DFT results

compound	symmetry	system	theory	remark	result	measured
berthierite (FeSb2S4)	Pnma	+2.4% biaxial strain in the (001) plane	PBEsol	-	volume 19.3 A^3/atom	unstrained FeSb2S4 (Pnma): volume 21.77 Å³/atom (diffraction)
rhombohedral Bi7Sb	No. 160	-1% uniaxial strain along [0001]	BLYP	doubtful: it relaxed to a cell whose proportions differ from the given one's by over 8%	volume 42.0 A^3/atom	-
half-Heusler CuMgSb	No. 216	+1.5% biaxial strain in the (001) plane, other dimensions held	WC	-	mean density of states in a window of roughly ±0.2 eV centred on E_F 0.149 states/eV per atom	-
rhombohedral Mn10Sr3O17	No. 166	-	PBE+U	-	volume 12.9 A^3/atom	-
Ni2CoPd	P4/mmm	-	PW91	doubtful	magnetic moment per atom 0.86 μB/atom	-
SnPbO2	Cm	-	LDA	-	conduction-band effective mass 0.31 m_0	-
hexagonal SiC	No. 187	-	PBE+D3(BJ)	-	mean density of states in a window of roughly ±0.2 eV centred on E_F 0.282 states/eV per atom; mean carrier speed at the Fermi energy 10.83 10⁵ m/s	-
tetragonal InCaRbP2	No. 115	+1.2% biaxial strain in the (001) plane	PBEsol	without LO-TO splitting	highest Γ-point phonon frequency 314 1/cm	-